Formula & Space group & Case & Theory & Mean atomic volume [Å³ per atom] & lab value \\
\hline
delta-titanium hydride & Fm$\bar{3}$m & -1% biaxial strain parallel to (001) & PET-MAD-S 1.6 (machine-learned potential) & 7.2 & unstrained TiH2 (Fm-3m): volume 7.25 Å³/atom (diffraction) \\
fcc silver & - & pressure: 6 GPa & DFT-PBEsol & 15.9 & Ag (Fm-3m) at ambient pressure: volume 17.06 Å³/atom (diffraction) \\
AlBe$_2$Rh$_3$ & P$\bar{3}$m1 & - & DFT-PBEsol & 11.4 & - \\
CNNb$_2$ & P4/mmm & - & DFT (LDA) & 10.6 & - \\
rock-salt magnesium oxide & - & - & rev-vdW-DF2 & 9.5 & volume 9.34 Å³/atom (diffraction) \\
cesium silver antimony chloride double perovskite & Fm$\bar{3}$m & +3.6% biaxial strain parallel to (111) & CHGNet 0.3.0 (machine-learned potential) & 32.6 & unstrained Cs2AgSbCl6 (Fm-3m): volume 30.32 Å³/atom (213 K, diffraction) \\
fcc iridium & Fm$\bar{3}$m & pressure: 5 GPa & DFT-PBE & 14.3 & Ir (Fm-3m) at ambient pressure: volume 14.15 Å³/atom (diffraction) \\
AgCuSn$_2$ & P$\bar{3}$m1 & - & DFT-PBE & 21.6 & - \\
HfNiRuSi$_2$ & I$\bar{4}$m2 & - & DFT-PBE & 14.6 & - \\
Pd2In3 & P-3m1 & - & DFT-PBEsol & 19.6 & - \\
Sc2AlN3 & I4/mmm & - & PET-MAD-S 1.6 (machine-learned potential) & 10.4 & - \\
MoNbSi & P3m1 & - & MACE-MPA-0 (machine-learned potential) & 16.1 & - \\
Cu$_2$Ge$_2$Sr & I4/mmm & - & DFT-r2SCAN & 18.4 & - \\
GaHSiSr & P3m1 & - & DFT-PBE & 19.2 & volume 19.00 Å³/atom (diffraction) \\
AlAs$_2$B & P$\bar{4}$m2 & uniaxial [100] strain of +1% & PBE+D3(BJ) & 18.1 & - \\
HfSiTi & R3m & - & r2SCAN+D3(BJ) & 18.7 & - \\
rock-salt strontium oxide & - & - & DFT (LDA) & 16.3 & volume 14.99 Å³/atom (diffraction) \\
alpha-magnesium hydride & P4$_2$/mnm & - & PET-MAD-S 1.6 (machine-learned potential) & 10.0 & volume 10.27 Å³/atom (diffraction) \\
rorisite (CaClF) & - & - & DFT-PBE & 17.7 & volume 17.23 Å³/atom (diffraction) \\
hR3-calcium disilicide & - & uniaxial [1$\bar{1}$00] strain of +2.4% & DFT-r2SCAN & 22.7 & unstrained CaSi2 (P-3m1): volume 22.25 Å³/atom (diffraction) \\
MoSe$_4$Sn & I$\bar{4}$ & - & MS2 & 31.2 & - \\
Ru$_2$Si$_2$Y & I4/mmm & - & LAK & 16.9 & - \\
cubic rubidium telluride & - & - & DFT-r2SCAN & 52.1 & - \\
B1 lanthanum monosulfide & - & +3% biaxial strain parallel to (001) & DFT-r2SCAN & 26.9 & unstrained LaS (Fm-3m): volume 24.24 Å³/atom (diffraction) \\